Calculated properties

Crystal & Symmetry & System & Functional & Theoretical electronic band gap [eV] & measured \\
\hline
cadmoselite (CdSe) & - & - & TM & 0.86 & band gap 1.7 eV (300 K) \\
ZrHfGe2O8 & I-4m2 & +1.6% biaxial strain parallel to (100), zero out-of-plane strain & DFT-r2SCAN & 4.81 & - \\
CsRbH4As2 & Pm & - & r2SCAN+rVV10 & 1.86 & - \\
RuW2MoCN & Imm2 & - & SOGGA & 0.00 & - \\
Rb4HCl2Br & P2/m & +1% uniaxial strain along [100] & vdW-DF3-opt1 & 3.48 & - \\
SnCdCu2S2Te2 & Fmm2 & pressurized to 0.5 GPa & DFT-HSE06 & 0.57 & - \\
HgZn2CoMg2 & C2/m & keeping the Mg2CoZn2Cu lattice & DFT-PBEsol & 0.00 & - \\
CdP2 & Pna2_1 & - & rev-vdW-DF2 & 1.34 & CdP2 (P43212): band gap 2.06 eV (single crystal, 300 K) \\
Cd4SSe3 & R3m & +2% biaxial strain parallel to (0001), zero out-of-plane strain & DFT-HSE06 & 1.46 & - \\
KCdAs & P4/nmm & - & evGW0@r2SCAN & 0.90 & - \\
CuBaBSe3 & C2/m & pressurized to 6 GPa & DFT-HSE06 & 1.33 & - \\
AlGa2B3N2P4 & Cm & +1.5% biaxial strain parallel to (001), zero out-of-plane strain & DFT-r2SCAN & 0.44 & - \\
AlSe & R3m & - & HSE06+D3(BJ) & 1.71 & - \\
In3IrLa4 & Pmm2 & - & DFT (LDA) & 0.00 & - \\
Pb2Sn2STe2Se & Pm & - & DFT-HSE06 & 1.10 & - \\
Pt3PdMg4Ca2 & Amm2 & - & r2SCAN+SOC & 0.00 & - \\
CdSiN2 & I-42d & +2.4% biaxial strain parallel to (001), zero out-of-plane strain & DFT (LDA) & 1.74 & - \\
PtHf2SeS3Te2 & Cm & - & HSE06+D3(BJ) & 0.50 & - \\
Sn3GeSi6 & R3m & - & optB88-vdW & 0.00 & - \\
Ga7InSe6S2 & P3m1 & - & r2SCAN+D3(BJ) & 1.38 & - \\
WIn6O12 & R-3 & - & DFT-HSE06 & 3.70 & - \\
CdAuNiSr & R3m & +1.5% (11-20) biaxial strain & PBEsol+DMFT & 0.00 & - \\
Li2GeSSe2 & Cmc2_1 & - & GW (G0W0 from r2SCAN) & 3.53 & - \\
PtCaSiGe2 & I4mm & - & DFT-HSE06 & 0.00 & - \\